Computed values

Cu3Ru (space group P-6m2, hexagonal); MACE-MPA-0 (machine-learned potential); volume: 13 Å³ per atom
CuMo5 (space group Cmmm, orthorhombic); PET-OMat-S (machine-learned potential); volume: 15 Å³ per atom
Cs2I2KNaO (space group Immm, orthorhombic), -1.2% isotropic strain within the (001) plane; GGA-PBEsol; volume: 36 Å³ per atom
hcp Al (space group P63/mmc); PET-MAD-S 1.6 (machine-learned potential); volume: 16 Å³ per atom [measured: Al (Fm-3m): volume = 16.60 Å³/atom (diffraction)]
PdPt3Zn4 (space group P4/mmm, tetragonal); N12; volume: 14 Å³ per atom
InN, uniaxially strained by +3% along [1-100]; PBEsol+D3; volume: 16 Å³ per atom [measured: unstrained InN (P63mc): volume = 15.39 Å³/atom (diffraction)]
Rh3YZr2 (space group P4/mmm, tetragonal); SCAN; volume: 18 Å³ per atom
Hf2GaC (space group P63/mmc); HSE; volume: 16 Å³ per atom
GaInScY (space group F-43m, cubic); SOGGA; volume: 22 Å³ per atom
As2B4PSb (space group R3m, rhombohedral); HISS+SOC; volume: 14 Å³ per atom
two-layer pseudowollastonite (CaO3Si) (space group C2/c, monoclinic), uniaxially strained by -1.2% along [001]; PET-MAD-S 1.6+D3(BJ) (machine-learned potential); volume: 13 Å³ per atom [measured: unstrained CaO3Si (C2/c): volume = 13.27 Å³/atom (diffraction)]
Ti2SiO6 (space group C2); r²SCAN; volume: 16 Å³ per atom